First-principles data

compound & symmetry & case & method & remark & result & experimental value \\
\hline
As2OTe2 & P4/nmm, #129 & under 4 GPa & PBE+D3 & doubtful & density of states N(E) averaged over approximately E_F ± 0.2 eV 0.136 states/eV per atom & - \\
Al3P2As & P3m1 & - & B3LYP & - & theoretical E_g 2.82 eV & - \\
silicon(IV) oxide (SiO2) & I-4, #82 & (110)-plane biaxial strain: +0.75% & HSE06@PBE & - & theoretical direct band gap 7.383 eV & unstrained SiO2 (P42/mnm): optical gap 8.75 eV (single crystal, 290 K, optical absorption threshold) \\
barium aluminum niobate (Ba2AlNbO6) & P4/mmm, #123 & at the lattice parameters of Ba2FeNbO6 & PET-OMat-S (machine-learned potential) & - & bulk elastic modulus 117 GPa & - \\
SrCaTi2O6 & Cmcm, #63 & (001)-plane biaxial strain: +2% & revPBE & doubtful: differences from other cells or methods may come from unequal k-meshes, smearings or other settings & electron band mass 0.74 m_0 & - \\
rock salt hafnium(IV) carbide & - & uniaxial [001] strain of +1.5% & AM05 & - & volume 12.4 Å³/atom & - \\
Cu2InGaTe4 & I-4, #82 & uniaxial [001] strain of +3% & PET-MAD-S 1.6+D3(BJ) (machine-learned potential) & - & volume 28.5 Å³/atom & - \\
LiZn5O3F5 & R3m & - & HSE06@PBE & - & theoretical E_g 3.78 eV & - \\
Ti3Nb3Al2C4 & P3m1, #156 & uniaxial ε_[11-20] = +2%, ε_⊥ = 0 & DFT (PBEsol) & - & density of states N(E) averaged over approximately E_F ± 0.4 eV 0.331 states/eV per atom; E(ε) − E(0) 5.265 meV per atom; σ_uniaxial (tensile > 0) 6.851 GPa & - \\
Ta6AlSiC4 & P-6m2, #187 & - & DFT-LDA & doubtful: it includes the strain energy of another functional's geometry & formation energy -0.63 eV/atom & - \\
WC-type niobium(III) nitride & P-6m2, #187 & - & SevenNet-l3i5 (machine-learned potential) & - & total energy with respect to the NaCl-type structure -211.0 meV per atom & - \\
CuGaSiO4 & Cc, #9 & - & DFT (PBEsol) & doubtful & hole eff. mass (directional harmonic avg.) 5.376 m_0 & - \\
alpha-trigermanium tetranitride & - & (10-10)-plane biaxial strain: +2% & HSE06@PBE & - & theoretical direct band gap 3.492 eV & - \\
ScVGaAs & Pmn21, #31 & under 16 GPa & DFT (PBEsol) & - & volume change -9.883 % & - \\
cubic cadmium(II) sulfide & F-43m, #216 & - & PBE+D3 & - & volume 25.4 Å³/atom & volume 24.81 Å³/atom (diffraction) \\
InCuH2O2 & P-4m2, #115 & under 4 GPa & DFT (PBE) & doubtful & density of states N(E) averaged over approximately E_F ± 0.2 eV 0.099 states/eV per atom & - \\